With r2SCAN-L, we obtain for hexagonal titanium diboride (under biaxial strain of +2.4% in the (10-10) plane) a V/N of 8.9 Å^3/atom. Experimentally, unstrained TiB2 (P6/mmm) has a volume of 8.59 Å³/atom (diffraction).

Calculations on HfV$_5$W$_2$ (I4/mmm, no. 139) with DFT-r2SCAN yield a V/N of 14.8 Å^3/atom.

With PET-OMat-S (machine-learned potential), we obtain for ordered CdSe$_{0.2}$Te$_{0.8}$ (R3m, no. 160) a V/N of 35.0 Å^3/atom.

With PBEsol0+SOC, we obtain for Cu2TlAlS3Se (P1) a V/N of 20.4 Å^3/atom.

With DFT-PBEsol, we obtain for Cd$_3$SSe$_2$ (P3m1, no. 156) a V/N of 27.0 Å^3/atom.

With DFT-PBEsol, we obtain for rhombohedral barium titanate a V/N of 12.7 Å^3/atom. When it is measured, the volume is 12.83 Å³/atom (diffraction).

Calculations on AsBa$_2$O$_6$Sc (Fm-3m, no. 225) with DFT-PBEsol yield a V/N of 12.8 Å^3/atom.

Calculations on Br$_4$CuGa (C2, no. 5) with TM yield a V/N of 27.4 Å^3/atom.

With DFT-r2SCAN, we obtain for BaAg3Pb (I4mm) a V/N of 27.1 Å^3/atom.

Calculations on O$_6$PbSnSr$_2$ (P2$_1$/c, no. 14) (external pressure of 12 GPa) with DFT-HSE06 yield a V/N of 12.9 Å^3/atom.

Calculations on Au$_3$CuTa$_4$Zr$_4$ (I4mm, no. 107) with DFT-PBEsol yield a V/N of 18.3 Å^3/atom.

With DFT-r2SCAN, we obtain for Hf$_3$PdRu$_2$ (P4/mmm, no. 123) a V/N of 17.3 Å^3/atom.

With DFT (LDA), we obtain for AgF (silver fluoride) (P6$_3$/mmc, no. 194) (remark: doubtful: it relaxed to a cell whose proportions differ from the given one's by over 8%) a V/N of 12.7 Å^3/atom. Experiment gives AgF (Fm-3m) a volume of 14.89 Å³/atom (diffraction).

With DFT-PBEsol, we obtain for MgSe$_2$Sr (R-3m, no. 166) (under biaxial strain of +1% in the (0001) plane) a V/N of 25.0 Å^3/atom.

Calculations on BaGaInPd (R3m, no. 160) with WC yield a V/N of 26.2 Å^3/atom.

Calculations on CoF$_6$Mn (R-3, no. 148) with revPBE0 (remark: not the ground state) yield a V/N of 13.2 Å^3/atom.

Calculations on C$_2$MoTi (R3m, no. 160) with DFT-PBEsol yield a V/N of 10.1 Å^3/atom.

With MACE-MPA-0 (machine-learned potential), we obtain for Ge$_3$Ni$_4$SiSr$_2$ (Amm2, no. 38) a V/N of 17.8 Å^3/atom.

With DFT-PBEsol, we obtain for Be$_3$Cd$_2$STe$_4$ (R3m, no. 160) a V/N of 24.8 Å^3/atom.

Calculations on AuAgPb4 (P4/mmm) with DFT-r2SCAN yield a V/N of 28.2 Å^3/atom.

With DFT-r2SCAN, we obtain for As$_4$Ge$_3$Sc$_2$SiZr$_2$ (Fmm2, no. 42) a V/N of 18.9 Å^3/atom.

Calculations on CdHg2In3Sb3S3 (Cm) with DFT-PBEsol yield a V/N of 30.1 Å^3/atom.

With DFT-r2SCAN, we obtain for AgCoSc$_2$ (P4/mmm, no. 123) a V/N of 17.8 Å^3/atom.

With DFT-r2SCAN, we obtain for CdCsNaO$_2$ (C2/m, no. 12) a V/N of 18.9 Å^3/atom.

With mBEEF, we obtain for RuV$_3$ (Pm-3n, no. 223) a V/N of 13.2 Å^3/atom.

Calculations on H$_6$RuSr$_2$ (Fm-3m, no. 225) (under biaxial strain of +2% in the (001) plane) with DFT-PBEsol yield a V/N of 12.2 Å^3/atom. In experiments on unstrained H6RuSr2 (Fm-3m), the volume is 12.19 Å³/atom (diffraction).

With r2SCAN+SOC, we obtain for NiTa (P4/nmm, no. 129) (under biaxial strain of +0.75% in the (001) plane) a V/N of 14.3 Å^3/atom.

With PET-OMat-S (machine-learned potential), we obtain for AsGa$_4$P$_2$Sb (P3m1, no. 156) (under uniaxial strain of -1% in the [1-100] direction) a V/N of 23.6 Å^3/atom.

Calculations on CuFe$_2$Pd$_4$Pt (Cmmm, no. 65) with EAM (force field) yield a V/N of 13.6 Å^3/atom.

Calculations on TaNb2Au3 (P4/mmm) with SG4 yield a V/N of 16.9 Å^3/atom.

With DFT-PBEsol, we obtain for In5P2AsSb2 (I-4m2) a V/N of 29.4 Å^3/atom.

With SevenNet-l3i5 (machine-learned potential), we obtain for Be3Zn3S2Se4 (Cm) a V/N of 19.4 Å^3/atom.